DFT results

[an optimally tuned hybrid with spin-orbit coupling] LaRbS2 in #166: computed band gap = 4.24 eV [measured: LaRbS2 (R-3m): optical gap = 3.84 eV (at room temperature, from photoluminescence excitation spectra, on an Eu-doped single crystal)]
[DFT-PBE] MnCl2 in R-3m: largest atomic moment = 4.35 μB, magnetisation = 0.00 T, lead of parallel spins over the best other order = -17 meV per magnetic atom
[r2SCAN+U] CsMnO4V in #216: net moment = 0.00 μB per atom
[DFT-r2SCAN] BaCo2P4 in #139, spin polarization neglected: density = 5.25 g/cm³, cohesive energy = 4.25 eV/atom, states at Fermi level = 0.61 per eV per atom
[DFT-r2SCAN] NbO4P in #63: density = 4.61 g/cm³, energy above competing phases = 180 meV/atom, cohesive energy = 5.94 eV/atom
[DFT-r2SCAN] BrCsO3U in #11: net moment = 0.00 μB per atom
[DFT-r2SCAN] BaMn3P3 in #25: computed band gap = 0.00 eV
[a study of an altermagnet's splitting in HSE06 (with r2SCAN+U's k-mesh correction)] VF2 in I41/amd: mean altermagnetic splitting in HSE06 = 0.048 eV
[r2SCAN+D4] IrSe2Br in P21/c: net moment = 0.00 μB per atom
[DFT-HSE06] B2NaO6Ta in #148: volume = 11.2 Å³ per atom
[DFT-r2SCAN] AgCs3Sn4 in #59: density = 4.60 g/cm³, energy above competing phases = -32 meV/atom, cohesive energy = 2.60 eV/atom
[DFT-r2SCAN] Rb2PtS2 in Immm: net moment = 0.00 μB per atom